Simulation summary

MACE-MPA-0+D3(BJ) (machine-learned potential) run on ordered Sn0.75Ge0.25O2 (No. 65) finished: mean atomic volume = 11.6 Å^3/atom
PBEsol run on Ba2ZrSnO6 (No. 123), -1.2% isotropic strain within the (110) plane finished: ε_s = 29.2
PBEsol run on Ag2GaAlO4 (No. 12), under 20 GPa pressure finished: cell length a = 11.40 Å, b-axis lattice constant = 2.812 Å, unit-cell parameter c = 4.896 Å, crystallographic density D_x = 7.998 g/cm^3, average nearest-neighbour interatomic distance = 2.018 Å, shortest O nearest-neighbour distance = 1.880 Å
PBEsol run on LiNiP (No. 129) finished: density of states within about 0.2 eV of the Fermi energy = 0.689 states/eV per atom
PBE+U run on Co2Bi2Cr2O9 (P21/c) finished: ΔH_f = -1.66 eV atom⁻¹
PBEsol run on ordered Ga0.625Al0.375N (No. 8), ε_[001] = +0.75%, uniaxial finished: longest N bond length in the first coordination shell = 1.964 Å, strain averaged over the two transverse directions = -0.182 %
LDA run on hexagonal close-packed Zr finished: density of states within about 0.2 eV of the Fermi energy = 1.024 states/eV per atom, Fermi-surface average of v_F = 3.504 10⁵ m/s
PBE run on TaSiC2 (P63mc) finished: density of states within about 0.2 eV of the Fermi energy = 0.357 states/eV per atom
PET-OMat-S (machine-learned potential) run on W3TaGeSi7 (No. 8) (remark: without LO-TO splitting) finished: top zone-centre optical mode = 413 cm⁻¹
PBE run on chalcopyrite MgSiN2, -2.25% [110] uniaxial strain, lateral dimensions fixed finished: average nearest-neighbour interatomic distance = 1.833 Å, shortest N nearest-neighbour distance = 1.751 Å, longest N bond length in the first coordination shell = 1.755 Å
PBEsol run on RbSbP2 (Fd-3m) (remark: without LO-TO splitting) finished: top zone-centre optical mode = 344 cm⁻¹
PBE+D3(BJ) run on VSnSe4 (P2/m) finished: mean atomic volume = 22.4 Å^3/atom
LDA run on Ca2TiSnO6 (No. 123) finished: mean atomic volume = 11.9 Å^3/atom
PBEsol run on LaSb2FeO6 (No. 146), under 2.5 GPa pressure finished: cell length a = 5.906 Å, unit-cell parameter c = 13.69 Å, crystallographic density D_x = 6.437 g/cm^3, average nearest-neighbour interatomic distance = 2.061 Å, shortest O nearest-neighbour distance = 2.008 Å, longest O bond length in the first coordination shell = 2.274 Å
PW91 run on FeNi (R-3m) finished: net magnetic moment μ = 1.60 μB per atom [measured: Fe0.5Ni0.5 (alloy, Fm-3m): saturation moment per atom 1.69 μB (experimental value quoted from Swartzendruber et al.)]
PET-MAD-S 1.6 (machine-learned potential) run on HfW2MoN4 (P-3m1), +1.2% biaxial strain in the (11-20) plane finished: E_strain = 5.265 meV/atom, avg. in-plane stress (+ = tension) = 6.923 GPa
LDA (VWN) run on CuAu-I ordered InGaAs2 (P-4m2) (remark: doubtful: it includes the strain energy of another functional's geometry) finished: energy relative to the P3m1 phase = -20.70 meV/atom
PBE run on Al2AsSb (P3m1), +4.5% uniaxial strain along [1-100] (remark: without LO-TO splitting) finished: top zone-centre optical mode = 339 cm⁻¹
PBE+D3(BJ) run on W3VS8 (Pmm2), -1.6% uniaxial strain along [100] finished: longest V bond length in the first coordination shell = 2.366 Å, strain averaged over the two transverse directions = 0.263 %
MACE-MPA-0 (machine-learned potential) run on PtIr3Ge2Si2 (Amm2) finished: minimum optical phonon frequency ω_min at the Γ point (imaginary modes negative) = 57.18 cm⁻¹
PET-MAD-S 1.6 (machine-learned potential) run on ordered W0.375Mo0.625N (No. 8) finished: minimum optical phonon frequency ω_min at the Γ point (imaginary modes negative) = -127.4 cm⁻¹
WC run on SnSb (No. 123) finished: density of states within about 0.2 eV of the Fermi energy = 0.544 states/eV per atom
PET-OMat-S (machine-learned potential) run on Ge2Au2Te5 (P-3m1) finished: mean atomic volume = 26.1 Å^3/atom
PET-OMAD-S (machine-learned potential) run on ordered GaAs0.75Sb0.25 (No. 160), -0.8% isotropic strain within the (0001) plane finished: mean atomic volume = 23.8 Å^3/atom
r2SCAN run on LiMnAs (No. 129) finished: net magnetic moment μ = 0.75 μB per atom
PBEsol run on Nb, +0.75% isotropic strain within the (001) plane finished: mean atomic volume = 17.6 Å^3/atom [measured: unstrained Nb (Im-3m): volume 18.07 Å³/atom (diffraction)]
PBE run on ordered Si3.5Ge0.5C3 (No. 44), ε_[001] = -0.8%, uniaxial finished: density of states within about 0.4 eV of the Fermi energy = 0.070 states/eV per atom, E_strain = 0.549 meV/atom, uniaxial stress (tension positive) = -1.756 GPa
PBE+D3(BJ) run on Sb2Te3 (R-3m) finished: minimum optical phonon frequency ω_min at the Γ point (imaginary modes negative) = 52.02 cm⁻¹
SevenNet-0 (machine-learned potential) run on Ba4HfZrTi2O12 (No. 38) finished: ΔH_f = -3.23 eV atom⁻¹
LDA run on Ta2VC3 (No. 15) finished: density of states within about 0.4 eV of the Fermi energy = 0.439 states/eV per atom
LDA run on ordered W0.5Mo0.5S2 (No. 187), under 6 GPa pressure finished: one-third of the trace of the high-frequency dielectric tensor = 13.72, polarization-averaged long-wavelength refractive index = 3.704
LDA run on Cs6CuAgO2 (No. 187), -1% isotropic strain within the (0001) plane finished: calculated bandgap energy = 1.48 eV